Computed values

HSE06 predicts that Mg3SeS2 [Cc, monoclinic] has a volume of 23.9 Å³ per atom.
r2SCAN gives Y5Sb3 [P6_3/mcm, hexagonal] a volume of 27.7 Å³ per atom.
Experiment gives Zn3Ta2O8 (C2/c) a volume of 12.26 Å³/atom (diffraction). r2SCAN0 gives Zn3Ta2O8 [C2/c, monoclinic] a volume of 12.1 Å³ per atom.
Experiment gives Bi4Ge3O12 (I-43d) a volume of 15.22 Å³/atom (diffraction). HSE06 predicts that BGO [I-43d, cubic] has a volume of 15.7 Å³ per atom.
r2SCAN+rVV10 predicts that MgIn2O4 [Imma] has a volume of 12.4 Å³ per atom.
r2SCAN predicts that Ti2SnSi3 [C222_1, orthorhombic] has a volume of 15.8 Å³ per atom.
r2SCAN+rVV10 predicts that Cs2TeSe3 [P2_1/c, monoclinic] has a volume of 40.4 Å³ per atom.
HSE06+D3 gives Zn2TeSe [R3m, rhombohedral] a volume of 24.8 Å³ per atom.
r2SCAN predicts that ZnGa2SnP4 [I-42m, tetragonal] has a volume of 21.4 Å³ per atom.
r2SCAN predicts that inverse spinel magnesium gallate [P4_122, tetragonal] has a volume of 10.1 Å³ per atom.
r2SCAN predicts that MgHg3S4 [I-42m, tetragonal] has a volume of 25.1 Å³ per atom.
r2SCAN predicts that AgCuMgSiS4 [Pc] has a volume of 20.1 Å³ per atom.
r2SCAN predicts that Mn2Pd4GaSb [P4/mmm, tetragonal] has a volume of 15.6 Å³ per atom.
r2SCAN gives Ag2HgSiSe2S2 [Pmn2_1, orthorhombic] a volume of 24.0 Å³ per atom.
r2SCAN predicts that TaV5C4 [C2/m] has a volume of 10.8 Å³ per atom.
r2SCAN gives CN [Pnnm, orthorhombic] a volume of 6.2 Å³ per atom.